Simulation summary

compound & symmetry & experiment & method & remark & result \\
\hline
tetragonal FeCo4Ni4 & I4/mmm & - & PET-OMat-S (machine-learned potential) & - & Voigt–Reuss–Hill shear modulus 86.44 GPa; isotropic Young's modulus in the Voigt–Reuss–Hill (VRH) scheme 223.9 GPa; elastic modulus C11 332.9 GPa; elastic modulus C12 64.66 GPa; elastic modulus C13 150.9 GPa; elastic modulus C33 238.0 GPa \\
Sr2Fe2CP2 & C2/m & - & PET-OMat-S (machine-learned potential) & - & Voigt–Reuss–Hill shear modulus 45.00 GPa; isotropic Young's modulus in the Voigt–Reuss–Hill (VRH) scheme 112.7 GPa; Poisson's ratio (Hill) 0.252; v_L (polycrystal) 5.271 km s⁻¹; isotropic aggregate V_S 3.034 km s⁻¹; Debye temperature (elastic) 386.3 K \\
calcium titanate-type MgAl2O4 & - & MgAl2O4 (spinel, Fd-3m): shear modulus = 107.2 GPa (single crystal, 298 K, Hill average from single-crystal elastic constants, ultrasonic pulse), Young's modulus = 237.9 GPa (ceramic, sintered, about 5% porosity), Poisson's ratio = 0.26 (ceramic, Raytran spinel), longitudinal speed of sound = 9.956 km/s (single crystal, 298 K, natural ordered spinel, isotropic average from single-crystal elastic constants, resonant ultrasound), transverse speed of sound = 5.68 km/s (mean value for mineral) & PBEsol & - & Voigt–Reuss–Hill shear modulus 126.6 GPa; isotropic Young's modulus in the Voigt–Reuss–Hill (VRH) scheme 315.9 GPa; Poisson's ratio (Hill) 0.247; v_L (polycrystal) 9.786 km s⁻¹; isotropic aggregate V_S 5.670 km s⁻¹ \\
tetragonal IrNiCu3Al5 & P4mm & - & PBEsol & doubtful & Voigt–Reuss–Hill shear modulus 52.92 GPa; isotropic Young's modulus in the Voigt–Reuss–Hill (VRH) scheme 142.9 GPa; elastic modulus C11 189.8 GPa; elastic modulus C13 150.4 GPa; elastic modulus C33 174.7 GPa; Poisson's ratio (Hill) 0.350 \\
monoclinic Ni5CoCu4Bi2 & Cm & - & MACE-MPA-0 (machine-learned potential) & - & Voigt–Reuss–Hill shear modulus 26.25 GPa; isotropic Young's modulus in the Voigt–Reuss–Hill (VRH) scheme 72.61 GPa; Poisson's ratio (Hill) 0.383; v_L (polycrystal) 3.692 km s⁻¹; isotropic aggregate V_S 1.608 km s⁻¹; Debye temperature (elastic) 224.5 K \\
Ru2NiPdSi2 & P4/mmm & - & SevenNet-l3i5 (machine-learned potential) & - & Voigt–Reuss–Hill shear modulus 35.70 GPa; isotropic Young's modulus in the Voigt–Reuss–Hill (VRH) scheme 100.7 GPa; elastic modulus C11 301.2 GPa; elastic modulus C12 198.3 GPa; elastic modulus C13 186.2 GPa; elastic modulus C33 169.1 GPa \\
tetragonal ZrMnSb & P4/nmm & - & MACE-MPA-0 (machine-learned potential) & doubtful: it relaxed to a cell whose proportions differ from the given one's by over 8% & Voigt–Reuss–Hill shear modulus 42.34 GPa; isotropic Young's modulus in the Voigt–Reuss–Hill (VRH) scheme 111.1 GPa; elastic modulus C11 134.2 GPa; elastic modulus C12 80.97 GPa; elastic modulus C13 74.91 GPa; elastic modulus C33 155.6 GPa \\
CO2-III & Cmce & CO2 (Pa-3): Poisson's ratio = 0.26 (80 K); CO2 (solid, Pa-3): Young's modulus = 13.12 GPa (80 K) & MACE-MPA-0+D3(BJ) (machine-learned potential) & - & Voigt–Reuss–Hill shear modulus 3.63 GPa; isotropic Young's modulus in the Voigt–Reuss–Hill (VRH) scheme 9.75 GPa; energy per atom referenced to the Pnma structure -8.80 meV atom⁻¹; Poisson's ratio (Hill) 0.345 \\